1. rhombohedral perovskite KNbO3, +1% uniaxial strain along [11-20]: GGA-PBEsol (remark: doubtful) hole effective mass (harmonic mean over directions) 1.641 mₑ
2. PbO, free-standing 2D crystal, +3% uniaxial strain in its plane, at right angles to a shortest lattice vector: GGA-PBE EA 2.0 eV
3. In2Cd3SnO8 in No. 8: r²SCAN calculated density 6.720 g/cm3, average nearest-neighbour interatomic distance 2.111 angstrom, lattice parameter along the a axis 18.46 angstrom, unit-cell parameter b 3.471 angstrom, lattice parameter c 6.316 angstrom, lattice parameter β (conventional cell) 96.64 °
4. Sr2TiHfO6 in No. 87: GGA-PBEsol calculated density 6.551 g/cm3, average nearest-neighbour interatomic distance 2.098 angstrom, lattice parameter along the a axis 5.601 angstrom, lattice parameter c 8.042 angstrom, ⟨d⟩ from the Hf site to its 6 NNs 2.058 angstrom
5. zinc-blende InAs in F-43m: PBE+D3(BJ) volume per atom 29 Å³ per atom [observed: volume = 27.79 Å³/atom (diffraction)]
6. Ti2HfMoC4 in C2/m: r²SCAN d_min(Hf–first shell) 2.246 angstrom, longest Hf bond length in the first coordination shell 2.247 angstrom
7. 2H-SiC in No. 186, -0.5% uniaxial strain along [11-20]: GW (G0W0 from PBE) theoretical direct gap E_g,dir 5.004 eV [observed: unstrained SiC (3C, F-43m): smallest direct gap = 6.0 eV (298 K)]
8. CaMg2Bi2 in P-3m1, +1% biaxial strain in the (0001) plane, other dimensions held: PBE+D3(BJ) hole effective mass (harmonic mean over directions) 0.096 mₑ, E_strained − E_unstrained 1.870 meV per atom, mean in-plane stress (negative in compression) 0.986 GPa [observed: unstrained CaMg2Bi2 (P-3m1): hole mass = 0.46 m_e (single crystal, density-of-states mass from room-temperature Seebeck and Hall data)]